{"compound": "Mg4HgTe5", "space_group": "Imm2", "method": "DFT-PBE", "bulk modulus [GPa]": 34}
{"compound": "cubic BaF2", "space_group": "Fm-3m", "system": "+1.6% uniaxial strain along [111], other dimensions held", "method": "PET-OMat-S (machine-learned potential)", "energy relative to the unstrained cell [meV/atom]": 1.340, "uniaxial stress, positive in tension [GPa]": 1.274}
{"compound": "Cs2LiAlI6", "space_group": "P4/mmm", "method": "MACE-MPA-0 (machine-learned potential)", "lowest optical phonon at the zone centre (negative if imaginary) [cm⁻¹]": -169.4}
{"compound": "Ag5CuGe2", "space_group": "Pm", "method": "DFT (LDA)", "remark": "doubtful: the k-mesh, or the interpolation on it, may be too coarse", "density of states within about 0.2 eV of the Fermi level [states/eV per atom]": 0.261}
{"compound": "InAlN2", "space_group": "I-42d", "method": "PET-OMat-S (machine-learned potential)", "energy relative to the Cm structure [meV/atom]": -64.20}
{"compound": "WAsBr", "system": "2D form, +0.5% biaxial strain in its plane", "method": "BLYP", "remark": "doubtful", "electron affinity [eV]": 4.77}
{"compound": "InAlNSb", "space_group": "P3m1", "method": "DFT-PBEsol", "lowest optical phonon at the zone centre (negative if imaginary) [cm⁻¹]": 60.58}
{"compound": "Cu", "space_group": "Fm-3m", "measured": "shear modulus = 45 GPa (fcc), Young's modulus = 120 GPa (hard drawn), C11 = 168 GPa (fcc, single crystal), C12 = 122.1 GPa (fcc), C44 = 75 GPa (from elastic measurements)", "method": "GFN1-xTB (tight binding)", "shear modulus (Hill average) [GPa]": 18.67, "Young's modulus (Hill average) [GPa]": 51.55, "elastic constant C11 [GPa]": 87.10, "elastic constant C12 [GPa]": 64.51, "elastic constant C44 [GPa]": 26.13}
{"compound": "AlAs", "measured": "formation enthalpy = -27.8 kcal/mol (298 K)", "method": "DFT-PBE", "formation energy [eV per atom]": -0.49}
{"compound": "WTeO6", "space_group": "P4mm", "method": "DFT-r2SCAN", "electron effective mass [electron masses]": 0.31}
{"compound": "Cu5Cl4Br", "space_group": "I4/mmm", "method": "DFT-PBE", "volume [Å³ per atom]": 17.9}
{"compound": "WS2", "space_group": "P63/mmc", "measured": "highest zone-centre phonon = 438 cm⁻¹ (at 300 K, by infrared reflectance, on a pressed pellet)", "method": "PET-OMat-S+D3(BJ) (machine-learned potential)", "remark": "without LO-TO splitting", "highest zone-center phonon [cm⁻¹]": 436}